[r2SCAN meta-GGA] YNb3Fe8 (P3m1): shear modulus G = 80 GPa, Young modulus = 202 GPa
[r2SCAN meta-GGA] Mo3C2P (P-6m2): cell volume per atom = 11.6 Å³ per atom
[r2SCAN meta-GGA] MgAlGeN3 (P21): formation energy per atom = -1.02 eV atom⁻¹
[r2SCAN meta-GGA] BaY2Te4 (Pnma), (001) surface: surface energy per unit area = 0.50 J/m²
[BEEF-vdW against the same mixture relaxed again] SrSc3As3 (C2/m), compare: mixture: BEEF-vdW energy relative to the mixture of competing phases = 31 meV atom⁻¹
[HSE06 fit to orders, Monte Carlo] AlV2O4 (I41/amd), transition: Néel: Néel temperature from HSE06 energy mapping = 294 K
[r²SCAN+rVV10] Bi2WO7 (Pc): formation energy per atom = -1.60 eV atom⁻¹
[r2SCAN meta-GGA] dicobalt nitride (P-4m2): magnetic moment = 0.98 Bohr magnetons per atom
[r²SCAN+rVV10] Ag2Al2Te3S (C2): formation energy per atom = -0.50 eV atom⁻¹
[r2SCAN meta-GGA] Ca2La3Fe2Nb2P2N7 (I4/mmm): formation energy per atom = -1.29 eV atom⁻¹
[PBEsol+DMFT at 600 K with a fixed double counting] V5GaSb2 (I4/mcm), double counting: fixed, bands: pbesol, kelvin: 600: magnetic-ion PDOS normalized to the total DOS at the poorer DMFT gap edge (0 when the gap is absent or determined by a wide band) = 0.00 %
[r2SCAN meta-GGA] SrSc2SiO6 (P21/c): density = 3.80 g/cm³, energy above the lowest-energy combination of other phases = 47 meV atom⁻¹, cohesive energy E_c = 6.67 eV atom⁻¹
[r2SCAN meta-GGA] Ba3(BO3)2 (R-3c): density = 4.98 g/cm³, energy above the lowest-energy combination of other phases = 7 meV atom⁻¹, cohesive energy E_c = 6.25 eV atom⁻¹
[r2SCAN meta-GGA] YVNi (P-4m2): shear modulus G = 24 GPa, Young modulus = 66 GPa
[r2SCAN meta-GGA] Ga3AlO6 (C2/m): density = 5.42 g/cm³, energy above the lowest-energy combination of other phases = 5 meV atom⁻¹, cohesive energy E_c = 5.30 eV atom⁻¹
[r²SCAN+DMFT at 600 K with a fixed double counting, paramagnetic] Mn3AlC (Pm-3m), double counting: fixed, bands: r2scan, kelvin: 600: band gap of the paramagnetic state from DMFT = 0.0 eV, DMFT local moment m_loc on long timescales = 1.66 Bohr magnetons, equal-time local moment from DMFT = 2.48 Bohr magnetons
[r²SCAN+U] ZnInMoO4 (Imma): largest atom-resolved magnetic moment = 1.76 Bohr magnetons, lowest energy among non-FM spin configurations, referenced to FM = -125 meV per magnetic atom
[r2SCAN meta-GGA] Ba4Ta2O9 (Pnma), no spin: cell volume per atom = 16.4 Å³ per atom; vs measured: Ba4Ta2O9 (P63/m): volume = 17.83 Å³/atom (diffraction)
[r2SCAN meta-GGA] Mn2TcO6 (P-31m): density = 5.84 g/cm³, cohesive energy E_c = 5.21 eV atom⁻¹
[r²SCAN+rVV10] 1T-moly disulfide (P-3m1), (0001) surface: surface energy per unit area = 0.22 J/m²
[r2SCAN meta-GGA] Hf3In2Ga (Pbcm): formation energy per atom = -0.34 eV atom⁻¹
[r2SCAN meta-GGA] LaRh2Al5 (Immm): density = 5.45 g/cm³, energy above the lowest-energy combination of other phases = 40 meV atom⁻¹, cohesive energy E_c = 4.93 eV atom⁻¹, density of states at the Fermi energy = 0.42 per eV per atom
[r2SCAN meta-GGA] Rb6Ba14P6SI14 (P-3): bulk modulus B = 20 GPa
[G0W0 from HSE06] FeV(BO3)2 (R-3), start: HSE06: G₀W₀(HSE06) fundamental gap = 3.12 eV, G0W0/HSE06 lowest spin-allowed direct bandgap = 3.28 eV, exchange splitting of the conduction band minimum from G0W0 on top of HSE06 = 1.94 eV, VBM spin splitting (G0W0, HSE06 starting point) = 1.58 eV
[r2SCAN meta-GGA] Mn8Co16Si7As (Fm-3m): cell volume per atom = 11.0 Å³ per atom
[the tool for HSE06 with many-body dispersion] Be2PdBr6 (C2/m), scheme: MBD-FI, parts: chains: HSE06 chain binding energy without vdW correction = -20 meV/Å
[r2SCAN meta-GGA] lithium alanate (P21212), (100) surface: surface energy per unit area = 0.47 J/m²
[r²SCAN+rVV10] Y6CN2 (C2/m): largest atom-resolved magnetic moment = 0.13 Bohr magnetons, J_s = 0.00 T, abs(P(E_F)) = 0.00 %
[r2SCAN meta-GGA] AuBe (Cmcm): density = 13.36 g/cm³, cohesive energy E_c = 3.70 eV atom⁻¹, density of states at the Fermi energy = 0.23 per eV per atom
[r2SCAN meta-GGA] ScHfSi (Ima2): cell volume per atom = 19.2 Å³ per atom
[r2SCAN meta-GGA] VMo (Pm-3m), (210) surface: work function φ = 4.13 eV
[r2SCAN meta-GGA] PdPt2Au (C2/m): density = 18.32 g/cm³, energy above the lowest-energy combination of other phases = 23 meV atom⁻¹, cohesive energy E_c = 4.75 eV atom⁻¹, density of states at the Fermi energy = 1.13 per eV per atom